* Cd2InNaS4 in I-42m: HSE06 hybrid DFT calculated minimum direct energy gap 2.549 eV
* Ba3O5Sn in P-43m: evGW0@r²SCAN calculated minimum direct energy gap 2.922 eV
* C10H18Br2N4S2Sn in P-1, under 1 GPa pressure: r2SCAN meta-GGA calculated minimum direct energy gap 3.832 eV
* As4Ga5InP2 in P3m1: HSE06 hybrid DFT calculated minimum direct energy gap 0.949 eV
* BiBr6CdCs in P-31c: PBEsol+D3(BJ) calculated minimum direct energy gap 3.588 eV
* LiNaS4V2 in P-3m1: HSE06 hybrid DFT calculated minimum direct energy gap 1.005 eV, hole conductivity effective mass (directional harmonic mean) 1.007 m0, modulus of rigidity (Hill average) 60.89 GPa, VRH-averaged elastic modulus E 148.0 GPa, elastic modulus C11 190.2 GPa, elastic modulus C12 51.90 GPa
* Na2BeGeSb2 in P3m1: HSE06 hybrid DFT calculated minimum direct energy gap 1.391 eV
* Ba2Br2MgS2 in I4/mmm: r²SCANh calculated minimum direct energy gap 3.955 eV
* ordered Hf0.8Zr0.2S2 in C2/m, shear strain of +3% between the [010] and [001] directions: GW (G₀W₀@PBEsol) calculated minimum direct energy gap 1.829 eV
* RhC6N6H3 in P-31m, at the lattice parameters of CoC6N6H3: DD-RSH-CAM calculated minimum direct energy gap 9.850 eV
* HfSe8SiTiZr in I-4: DFT (PBEsol) calculated minimum direct energy gap 0.196 eV
* Ca2IP in P3m1: GW (G₀W₀@PBE) calculated minimum direct energy gap 3.386 eV
* C6H6 in Pbca: HSE06+D3(BJ) calculated minimum direct energy gap 5.562 eV, hole conductivity effective mass (directional harmonic mean) 2.379 m0; vs lab value: band gap = 8.0 eV (upper end of the quoted range of measured gaps)
* ordered Sc0.5In0.5N in P3m1, -2.4% [0001] uniaxial strain: r2SCAN meta-GGA calculated minimum direct energy gap 1.194 eV
* WMo2S6, sheet: WC calculated minimum direct energy gap 1.671 eV
* Mg3S4Se2Zn3 in P3m1, -2% [1-100] uniaxial strain: r²SCAN50 calculated minimum direct energy gap 5.634 eV
* Na2AgPS4 in I-4: HSE06 hybrid DFT calculated minimum direct energy gap 2.983 eV
* ordered Si0.125Ge0.875 in P-4m2, under 6 GPa pressure: HSE06 hybrid DFT calculated minimum direct energy gap 0.987 eV
* InGaS3 in Cmc21, +2.4% biaxial strain in the (010) plane: HSE06+D3(BJ) calculated minimum direct energy gap 2.495 eV; vs lab value: unstrained InGaS3 (P61): band gap = 2.73 eV (imaging spectroscopic ellipsometry)
* YGaF6 in Fm-3m: r2SCAN meta-GGA calculated minimum direct energy gap 7.544 eV
* magnesium sulfide (MgS) in P63mc, initial space group P63mc: r²SCAN+D4 calculated minimum direct energy gap 4.195 eV
* Bi2S2Se in R-3m: HSE06+D3(BJ) calculated minimum direct energy gap 1.229 eV
* MgPb2Se3 in Immm, (001)-plane biaxial strain: +2%: DFT-LDA calculated minimum direct energy gap 0.933 eV
* HfSi5N8 in I-4, +1% biaxial strain in the (001) plane: B3PW91 calculated minimum direct energy gap 5.243 eV
* InAlPSb in Pmc21: r2SCAN meta-GGA calculated minimum direct energy gap 0.844 eV
* CdPb6S7 in I4/mmm, +1% (001) biaxial strain, out-of-plane dimension fixed: HSE06 hybrid DFT calculated minimum direct energy gap 1.313 eV
* Fr2PdH4 in I4/mmm: HSE06 hybrid DFT calculated minimum direct energy gap 3.517 eV, hole conductivity effective mass (directional harmonic mean) 5.629 m0, modulus of rigidity (Hill average) 4.65 GPa, VRH-averaged elastic modulus E 12.26 GPa, elastic modulus C11 15.40 GPa, elastic modulus C12 8.73 GPa
* O9PbSn2Sr3 in P-3m1, under 16 GPa pressure: r2SCAN meta-GGA calculated minimum direct energy gap 2.306 eV
* Cl6Mo in P-31m, under 0.5 GPa pressure: mBJ calculated minimum direct energy gap 1.615 eV
* O6SeY2 in I-42m, at the lattice parameters of Y2SO6: GW (G₀W₀@r²SCAN) calculated minimum direct energy gap 6.944 eV
* octafluoronaphthalene (C10F8), under 1.5 GPa pressure: DFT-LDA calculated minimum direct energy gap 2.912 eV
* Ca5O4Se in C2/m: HSE06 hybrid DFT calculated minimum direct energy gap 2.808 eV